Computed values

| crystal | space group | system | experiment | functional | remark | result |
|---|---|---|---|---|---|---|
| tetragonal ScRu₂Ge₂ | I4/mmm | - | - | optB88-vdW | - | mean density of states in a window of roughly ±0.4 eV centred on EF 0.563 states/eV per atom |
| orthorhombic Cd₄ZrTiO₈ | P222₁ | - | - | r2SCAN | - | strong optical absorption onset E_onset at 10 μm⁻¹ 3.374 eV; reflectance R at λ = 589 nm 15.24 %; RI at 589 nm 2.281; extinction coefficient at 589 nm 0.000; RI at 193 nm 2.006; extinction coefficient at 193 nm 0.962 |
| FeVO₄-IV | - | (001) surface, 7.1 Å slab | - | TASK | not the ground state | net magnetization 0.83 μB/atom |
| Au2In3 | P63/mmc | (0001) surface, 19.9 Å film | - | r2SCAN+D3(BJ) | doubtful: it includes the strain energy of another functional's geometry | surface energy σ 0.90 J m-2 |
| orthorhombic Mo₂RhCo | Pmmm | - | - | r2SCAN | - | volume 13.6 Å³/atom |
| skippenite (Bi₂Se₂Te) | R3̄m | - | Bi2Se2Te (alloy, R-3m): band gap = 0.25 eV (ARPES at 10-80 K) | HSE06+D3(BJ) | - | calculated largest spacing between adjacent energy levels near the Fermi level 1.140 eV; calculated electronic gap between occupied and empty levels 1.140 eV |
| ScMnS2 | P4/mmm | - | - | PBEsol | - | volume 16.6 Å³/atom |
| monoclinic Ca₃Pt₇Al₂ | C2/m | - | - | BEEF-vdW | - | mean density of states in a window of roughly ±0.4 eV centred on EF 0.425 states/eV per atom |
| monoclinic PtAu₃In₂ | C2/m | (100) surface, 12.7 Å slab | - | PET-OMAD-S (machine-learned potential) | - | surface energy σ 1.02 J m-2 |
| D022 VPt₃ | I4/mmm | point defect Sb_V, 1-in-8 replacement | - | PBEsol | - | mean density of states in a window of roughly ±0.4 eV centred on EF 0.889 states/eV per atom; DOS spin polarization near EF 15.29 %; total spin magnetic moment of the cell 3.519 μB; maximum local spin moment 0.893 μB |
| NiCuTe | - | film with its surfaces parallel to the (001) planes, thickness ≈ 12 Å, indices referred to the ordered cell | - | MS-PBEl | - | calculated bandgap energy 0.00 eV |
| hexagonal MoSeTe | P6₃mc | free-standing 2D crystal, 2 layers thick | - | rev-vdW-DF2 | doubtful | ionisation energy 4.45 eV |
| IrCuB | Fdd2 | (010) surface, 9.9 Å film | - | PET-MAD-S 1.6 (machine-learned potential) | - | surface energy σ 2.10 J m-2 |
| tetragonal ScGeSe | P4/nmm | - | - | N12 | - | mean density of states in a window of roughly ±0.2 eV centred on EF 0.405 states/eV per atom |
| cubic ZrAu₂Al | Fm3̄m | - | - | HSEsol | doubtful | mean density of states in a window of roughly ±0.2 eV centred on EF 0.273 states/eV per atom |
| lizardite-1T (Mg₃H₄Si₂O₉) | - | free-standing 2D crystal, layer count 1 | - | vdW-DF3-opt1 | doubtful | ionisation energy 4.59 eV |